DFT results

With r2SCAN, we obtain for Be2Zn3S3Se2 in R3m a volumetric mass density of 4.164 g/cm³, an average nearest-neighbor distance ⟨d_NN⟩ of 2.247 angstrom, a lattice parameter along the a axis of 3.745 angstrom, a lattice parameter c of 46.13 angstrom and an average of the 4 shortest interatomic distances from the Be site of 2.236 angstrom.
Calculations on NiAuO2 in R-3m, rhombohedral with HSE06 yield a formation energy from the elements of -0.7 eV per atom.
Calculations on N2SeS2O2 in C2/c, monoclinic (at 1.5 GPa) with PET-OMat-S+D3(BJ) (machine-learned potential) (remark: without LO-TO splitting) yield a highest phonon wavenumber at q = 0 (without LO–TO splitting) of 1115 cm^-1.
With r2SCAN, we obtain for V5Cu in Cmmm a lowest zone-center optical phonon frequency (negative if imaginary) of 142.1 cm^-1.
Measurements on Ar (solid, Fm-3m) at ambient pressure find a density of 1.77 g/cm³ (solid). Calculations on Ar (argon) in Pm-3n, cubic (at 1.5 GPa) with HSE06+D3 yield a lattice parameter along the a axis of 6.417 angstrom, a volumetric mass density of 2.008 g/cm³, an average nearest-neighbor distance ⟨d_NN⟩ of 3.303 angstrom, a minimum first-shell distance around Ar of 3.208 angstrom and a distance from Ar to its farthest first-shell neighbor of 3.930 angstrom.
Calculations on Sn2Al3ZnCa3 in P-62m, hexagonal with LDA (remark: doubtful: it includes the strain energy of another functional's geometry) yield a formation energy from the elements of -0.5 eV per atom.
With HSE06, we obtain for Bi2Mn2Sr in P-3m1, trigonal (lattice fixed to that of CaMn2Bi2) a total magnetic moment per atom of 2.0 μB/atom.
Calculations on InAlN2 in Pmn21 (+1.6% uniaxial strain along [010]) with PBEsol yield a ΔE vs. the undeformed cell of 2.268 meV per atom and a uniaxial stress (+ tensile, − compressive) of 3.737 GPa.
Calculations on Nb4TeSe in Imma, orthorhombic with rVV10 yield a bulk elastic modulus of 65 GPa.
With PBEsol+D3(BJ), we obtain for K2HgSnSe4 in I-42m (+3% biaxial strain in the (001) plane, other dimensions held) a ΔE vs. the undeformed cell of 8.112 meV per atom and a mean in-plane stress (negative in compression) of 1.670 GPa.
In experiments on unstrained BaSnO3 (cubic perovskite, Pm-3m), the smallest direct gap is 3.57 eV (single crystal, 300 K, STEM-EELS). With HSE06, we obtain for BaSnO3 (barium stannate) in Cmmm, orthorhombic (lattice fixed to that of BaTiO3) a calculated lowest direct band-gap energy E_dir of 4.048 eV.
With HSE06, we obtain for CuInW2O8 in C2/c a calculated VBM–CBM gap of 2.1 eV.
Calculations on GaMg2LiS4 in I-42m, tetragonal with SG4 yield a hole conductivity effective mass (directional harmonic mean) of 0.709 m₀.
Calculations on Rb2TeI6 (rubidium hexaiodotellurate) in Fm-3m, cubic with HSE06 yield a formation energy from the elements of -0.9 eV per atom.
With PET-MAD-S 1.6 (machine-learned potential), we obtain for AuNbZr2 in P4/mmm, tetragonal a lowest zone-center optical phonon frequency (negative if imaginary) of 97.77 cm^-1.
Calculations on Zn2CaK2Te4 in C2/m, monoclinic (lattice fixed to that of K2CaCd2Te4) with r2SCAN yield a static ε_r of 13.
With HSE06, we obtain for Pb5S4Te in R-3m, rhombohedral (+2% biaxial strain parallel to (11-20)) a lattice parameter along the a axis of 4.344 angstrom, a lattice parameter c of 53.67 angstrom, a volumetric mass density of 7.467 g/cm³, an average nearest-neighbor distance ⟨d_NN⟩ of 3.017 angstrom, a minimum first-shell distance around Te of 3.230 angstrom and a distance from Te to its farthest first-shell neighbor of 3.236 angstrom.
With Stillinger-Weber (force field), we obtain for HgS (mercury sulfide) in P42/mnm, tetragonal a frequency of the highest optical mode at Γ in the computed cell of 453.3 cm^-1.
Calculations on FeAuBi3 in P21/m with PBEsol yield a bulk elastic modulus of 64 GPa.
With HSE06, we obtain for NbLaPb2O6 in I4/m, tetragonal (lattice fixed to that of Ba2LaNbO6) a calculated lowest direct band-gap energy E_dir of 2.983 eV.
Measurements on MgGeN2 (Pna21) find a band gap of 4.28 eV (film, optical transmittance). Calculations on MgGeN2 (magnesium germanium nitride) in P3m1, trigonal with HSE06 yield a calculated lowest direct band-gap energy E_dir of 1.478 eV.
With PET-MAD-S 1.6 (machine-learned potential), we obtain for SnPtSc in F-43m, cubic a formation energy from the elements of -1.1 eV per atom.
With PBEsol, we obtain for Y2TeSeF2 in C2/m, monoclinic (+1% biaxial strain parallel to (010)) (remark: doubtful) a mean clamped-ion dielectric constant of 7.073 and a zero-frequency electronic refractive index (directional average) of 2.659.
With RS-DDH, we obtain for LuTaO4 (lutetium tantalate) in Cmc21, orthorhombic a calculated VBM–CBM gap of 5.7 eV.
Calculations on Ca2AuGa3 in Cm with MACE-MPA-0 (machine-learned potential) yield a bulk elastic modulus of 49 GPa.
Calculations on Zn3BeS4 in I-42m, tetragonal with r2SCAN yield an electron effective mass of 0.24 m₀.
With PBEsol, we obtain for SrMg5Sb4 in P-3m1 (remark: doubtful) a mean clamped-ion dielectric constant of 12.05, a mean phonon thermal conductivity κ_ph at a temperature of 300 K of 1.715 W m-1 K-1, a lattice thermal conductivity perpendicular to the c axis at 300 K of 1.642 W m-1 K-1, a c-axis phonon thermal conductivity κ_ph at T = 300 K of 1.862 W m-1 K-1, an average κ_L at 300 K (isotopically pure) of 1.727 W m-1 K-1 and a zero-frequency electronic refractive index (directional average) of 3.471.
With PBEsol, we obtain for ZnHfCd in I4mm, tetragonal (remark: without LO-TO splitting) a highest phonon wavenumber at q = 0 (without LO–TO splitting) of 176 cm^-1.
Calculations on Ba2SH2 in P-3m1 with LDA yield a hole conductivity effective mass (directional harmonic mean) of 0.646 m₀.
With HSE06, we obtain for AgAuCs4As2 in C2/m, monoclinic a calculated lowest direct band-gap energy E_dir of 1.584 eV and a hole conductivity effective mass (directional harmonic mean) of 1.141 m₀.
With optB88-vdW, we obtain for Ag2GaAl2 in P-3m1 a V/N of 19 Å³/atom.
With PET-OMat-S (machine-learned potential), we obtain for Ag3Ni in C2/m, monoclinic a V/N of 16 Å³/atom.